[r2SCAN meta-GGA] TiWCoCu [Pmmm]: softest optical mode frequency at q = 0 (negative if unstable) = 136.0 cm^-1
[GGA-PBEsol] Cd4SbAsBr2 [I-4, #82], using the Cd4SbAsI2 cell parameters: theoretical band gap = 0.4 eV
[HSEsol] In2Zr3Si [P4/mmm, #123]: theoretical band gap = 0.0 eV
[HSE06 hybrid DFT] GaCuTeSe [Cc, #9]: theoretical band gap = 1.3 eV; vs expt.: GaCuTeSe (I-42d): band gap = 1.4 eV (film, optical transmittance and reflectance)
[PET-OMat-S (machine-learned potential)] Pd5Mg [Cmmm, #65], at 1.5 gigapascals: softest optical mode frequency at q = 0 (negative if unstable) = 115.4 cm^-1
[HSEsol] InRh2Cd [Fm-3m, #225]: electronic DOS in a window of about ±0.2 eV centered on the Fermi energy = 0.284 states/eV per atom, avg. Fermi velocity v_F = 7.656 10⁵ m/s
[PET-OMAD-S (machine-learned potential)] rock-salt indium(II) selenide [Fm-3m, #225], under uniaxial strain of +2% in the [001] direction: softest optical mode frequency at q = 0 (negative if unstable) = 72.17 cm^-1
[TM] V3Mo3Sn2 [R32]: formation energy = -0.2 eV atom⁻¹
[HLE17] zinc-blende beryllium monoxide: theoretical band gap = 8.5 eV; vs expt.: BeO (wurtzite, P63mc): band gap = 10.6 eV
[PBEsol+DMFT] Ag4V [Fmmm, #69]: largest screened d-shell local moment in the paramagnetic phase = 2.448 μB, largest instantaneous d-shell moment m_inst = 2.929 μB
[HSE06 hybrid DFT] NiLa2O2 [I4/mmm, #139]: average volume per atom = 20 Å³ per atom
[r²SCAN+D3(BJ)] VNb3S10 [Pm, #6]: softest optical mode frequency at q = 0 (negative if unstable) = -26.14 cm^-1
[r2SCAN meta-GGA] Al2In2NP3 [Amm2, #38]: theoretical band gap = 0.0 eV
[LDA+SOC] Li2TlPO4 [I-42m], -1.5% uniaxial strain along [100], other dimensions held (remark: without LO-TO splitting): highest optical phonon frequency at Γ = 992 cm^-1
[rVV10] Al5GaN5As [Cm, #8]: electronic DOS in a window of about ±0.4 eV centered on the Fermi energy = 0.063 states/eV per atom
[r2SCAN meta-GGA] Zr4CN [Cmmm, #65]: theoretical band gap = 0.0 eV
[TASK] AlAuSe2 [I-42d, #122]: direction-averaged hole mass m_h (harmonic mean) = 0.483 mₑ
[PET-MAD-S 1.6+D3(BJ) (machine-learned potential)] ordered AlAs0.4P0.6 [R3m, #160], +1.5% biaxial strain in (0001), no Poisson relaxation: total energy per atom referenced to zero strain = 5.538 meV per atom, average in-plane stress (tensile positive) = 2.708 GPa
[TM] In4GaP5 [R3m]: theoretical minimum direct band gap = 0.729 eV; vs expt.: Ga0.2In0.8P (alloy, F-43m): band gap = 1.54 eV (single crystal, 300 K, direct, absorption)
[GGA-PBEsol] K2CsAs [Fm-3m, #225]: average volume per atom = 35 Å³ per atom
[r²SCAN+D3(BJ)] IrTaZr2 [Cmmm, #65]: average volume per atom = 19 Å³ per atom
[HISS+SOC] Ac3KCs2Te6 [C2/m, #12]: average volume per atom = 45 Å³ per atom
[GGA-PBEsol] ordered Ga0.25Al0.75Sb [R3m, #160] (remark: without LO-TO splitting): highest optical phonon frequency at Γ = 324 cm^-1
[r2SCAN meta-GGA] W3Mo5 [P4/mmm]: average volume per atom = 16 Å³ per atom
[EAM (force field)] AlCuNiTi [F-43m, #216], at 12 gigapascals (remark: without LO-TO splitting): highest optical phonon frequency at Γ = 306 cm^-1
[r2SCAN meta-GGA] stannite SnHgCu2S4, (001) plane strained biaxially by +0.75%: unit-cell parameter a = 5.629 Å, unit-cell edge length c = 10.82 Å, calculated density = 5.566 g/cm^3, average distance from each atom to its closest neighbor = 2.362 Å, shortest S–X distance (X in the first shell) = 2.313 Å, longest center-to-vertex distance in the S coordination polyhedron = 2.576 Å; vs expt.: unstrained SnHgCu2S4 (tetragonal, I-42m): density = 5.66 g/cm³ (X-ray density); unstrained SnHgCu2S4 (I-42m): a = 5.57 Å
[r2SCAN meta-GGA] GaCsAsH [P3m1, #156]: formation energy = -0.5 eV atom⁻¹
[GGA-PBEsol] Mn2BeO3 [Imm2, #44] (remark: not the ground state): formation energy = -1.6 eV atom⁻¹
[MACE-MPA-0 (machine-learned potential)] Zr2Sc3LaMg2O2 [Fmmm, #69]: Hill-averaged shear modulus G_H = 50.76 GPa, Hill-averaged Young's modulus = 130.1 GPa, ω_max(Γ) of the simulation cell = 390.9 cm^-1, VRH Poisson's ratio = 0.282, polycrystalline longitudinal sound velocity = 6.085 km s⁻¹, polycrystalline transverse sound velocity = 3.353 km s⁻¹
[r2SCAN meta-GGA] Ag4NaBr5 [I4/mmm, #139], (001) plane strained biaxially by +0.8%: average volume per atom = 25 Å³ per atom
[r2SCAN meta-GGA] Nb4AuSiC2 [P-6m2]: electronic DOS in a window of about ±0.2 eV centered on the Fermi energy = 0.494 states/eV per atom
[HSE06 hybrid DFT] Mg3La3Zn2Al [P-62m]: bulk modulus = 46 GPa